Computed values

In the lab, Na3Bi (bilayer (two triple layers), (001) oriented, P63/mmc) shows a band gap of 0.41 eV (few layers, film, 2 layers, 5 K, scanning tunnelling spectroscopy). LAK predicts that hexagonal Na₃Bi (P6₃/mmc) has a theoretical LAK band gap of 0.09 eV. LAK gives CuCdAsSe4 (I-4) a theoretical LAK band gap of 0.78 eV.